DFT results

triclinic AgInP2SeS5 (space group P1) / LDA (remark: doubtful: it includes the strain energy of another functional's geometry) / ΔE_f: -0.4 eV/atom
orthorhombic Sc4GeTe3 (space group Cmmm), ordered, space group Immm, 42% unlike pairs / PBEsol / ΔE_f: -1.1 eV/atom
orthorhombic BaPdSn2 (space group Cmcm) / HSE06 / ΔE_f: -0.8 eV/atom
trigonal Mn2MoS2Se4 (space group P3m1) / HSE06 (remark: doubtful: it includes the strain energy of another functional's geometry) / ΔE_f: -0.5 eV/atom
monoclinic Ge5Si4C3 (space group Pm) / rMS-RPBEl (remark: doubtful: it includes the strain energy of another functional's geometry) / ΔE_f: 0.4 eV/atom
trigonal Ti5SSe9 (space group P3m1) / LDA (remark: doubtful: it includes the strain energy of another functional's geometry) / ΔE_f: -1.2 eV/atom
tetragonal VNbWRu3 (space group P4mm) / LDA (remark: doubtful: it includes the strain energy of another functional's geometry) / ΔE_f: -0.1 eV/atom
tetragonal Sr2RuPd3Ga4 (space group P-4m2) / mBEEF (remark: doubtful: it includes the strain energy of another functional's geometry) / ΔE_f: -0.7 eV/atom
tetragonal Ga2CS (space group P-4m2) / PET-OMat-S (machine-learned potential) / ΔE_f: -0.1 eV/atom
orthorhombic Ti5Sb (space group Cmmm) / HSE06 (remark: doubtful: it includes the strain energy of another functional's geometry) / ΔE_f: -0.3 eV/atom
cubic Fe4SiGe3 (space group Im-3m) / PBEsol / ΔE_f: -0.2 eV/atom
tetragonal Pt2AuAl (space group P4/mmm) / PBEsol / ΔE_f: -0.6 eV/atom
NbSn2S3Te2Se (space group Cm) / HSE06+D3(BJ) (remark: doubtful: it includes the strain energy of another functional's geometry) / ΔE_f: -0.3 eV/atom
monoclinic Al2Si2O7 (space group P21/c) / MACE-MPA-0 (machine-learned potential) / ΔE_f: -3.0 eV/atom [observed: Al2Si2O7 (metakaolinite): formation enthalpy -3341 kJ/mol (298 K)]
Ni3Sb (space group Pm-3m) / vdW-DF-cx / ΔE_f: -0.1 eV/atom [observed: Ni3Sb (δ, Pmmn): formation enthalpy -75.3 kJ/mol]
tetragonal ZrIn2 (space group I41/amd) / MS-PBEl (remark: doubtful: it includes the strain energy of another functional's geometry) / ΔE_f: -0.4 eV/atom [observed: formation enthalpy -114.6 kJ/mol (298 K, drop solution calorimetry in liquid aluminium)]
rhombohedral Sc2AsSb (space group R-3m) / HSE06 (remark: doubtful: it includes the strain energy of another functional's geometry) / ΔE_f: -1.4 eV/atom
cubic BaCo4InO7 (space group F-43m) / r2SCAN / ΔE_f: -1.6 eV/atom
MgFeO2 (space group Pmmm) / r2SCAN (remark: doubtful: it includes the strain energy of another functional's geometry) / ΔE_f: -2.1 eV/atom
trigonal K2CaMnV2O8 (space group P-3m1) / N12 (remark: doubtful: it includes the strain energy of another functional's geometry) / ΔE_f: -2.2 eV/atom
monoclinic In3AlN3As (space group Pm) / r2SCAN / ΔE_f: -0.3 eV/atom
cubic Ru2CoSi (space group F-43m) / PBEsol / ΔE_f: 0.0 eV/atom
monoclinic Zn2GaAl (space group C2/m) / r2SCAN / ΔE_f: 0.1 eV/atom
tetragonal Ba2CuO2ClBr (space group I4mm) / r2SCAN / ΔE_f: -2.3 eV/atom
cubic CaCu (space group Pm-3m) / r2SCAN / ΔE_f: 0.0 eV/atom
Cu6MgGe (space group Cmmm), Cmmm order / PBEsol / ΔE_f: 0.0 eV/atom
trigonal NbWCN (space group P3m1) / PET-MAD-S 1.6 (machine-learned potential) / ΔE_f: -0.4 eV/atom
Zr2Si (space group I4/mcm) / RPA@r²SCAN / ΔE_f: -0.8 eV/atom [observed: formation enthalpy -208.36 kJ/mol (298 K)]
monoclinic HfSeTe (space group P21/m) / MS0 (remark: doubtful: it includes the strain energy of another functional's geometry) / ΔE_f: -1.1 eV/atom
cubic Mo2AuSe4 (space group Fd-3m) / N12 (remark: not the ground state; doubtful) / ΔE_f: 0.0 eV/atom
AgIn3As2S2 (space group P-4m2) / PET-MAD-S 1.6 (machine-learned potential) / ΔE_f: -0.5 eV/atom
orthorhombic HfZr2N (space group Cmmm) / PBEsol / ΔE_f: -1.0 eV/atom